Calculated properties

Mo4Se3Te5 (space group Pm) (-3% biaxial strain in the (001) plane) was studied in HSE06@PBE, where its calculated band gap E$_{g}$ equals 1.12 eV.
tetragonal O$_{6}$Pb$_{2}$SnZr (space group P4/mmm) was studied in PBE, where its heat of formation equals -1.92 eV per atom.
Within PBEsol, TaNb5N6 (space group Pmm2) (-1% biaxial strain in the (100) plane) is found to have a lattice constant a of 2.951 Å, a unit-cell edge length b of 8.482 Å, a unit cell dimension c of 5.017 Å, a crystallographic density D$_{x}$ of 9.647 g/cc, a mean nearest-neighbor separation of 2.194 Å and a minimum distance from Ta to its nearest neighbors of 2.187 Å.
rhombohedral ordered ZnTe$_{0.25}$Se$_{0.75}$ (space group R3m) was studied in MACE-MPA-0+D3(BJ) (machine-learned potential), where its bulk modulus B equals 59 GPa.
orthorhombic Au$_{2}$In (space group Amm2) was studied in PET-OMat-S (machine-learned potential), where its heat of formation equals -0.11 eV per atom.
Within r²SCAN, a sheet of Sn2SSe3 is found to have a VBM depth below vacuum of 6.37 eV.
Within r²SCAN, marcasite-type osmium diantimonide (remark: without LO-TO splitting) is found to have a top zone-centre optical mode of 234 1/cm.
tetragonal BrCl$_{2}$K$_{3}$ (space group I4/mmm) (+2% uniaxial strain along [110]) was studied in TPSS, where its calculated min. direct gap equals 5.225 eV.
Within PBE, trigonal AlB$_{5}$N$_{6}$ (space group P3m1) (+1% uniaxial strain along [1-100]) is found to have an E(ε) − E(0) of 1.321 meV/atom and an axial stress under uniaxial loading (tensile positive) of 6.622 GPa.
Within PBE, MgGeO2 (space group C2/m) is found to have a directionally averaged hole effective mass (harmonic mean) of 1.451 m_0.
orthorhombic KO$_{6}$ScZr$_{2}$ (space group Pmm2) was studied in LDA (remark: doubtful: it includes the strain energy of another functional's geometry), where its heat of formation equals -3.34 eV per atom.
delta-tantalum mononitride (space group Fm$\bar{3}$m) was studied in r²SCAN, where its cell volume per atom equals 10.6 A^3/atom. Measurements on TaN (P6/mmm) find a volume of 11.28 Å³/atom (diffraction).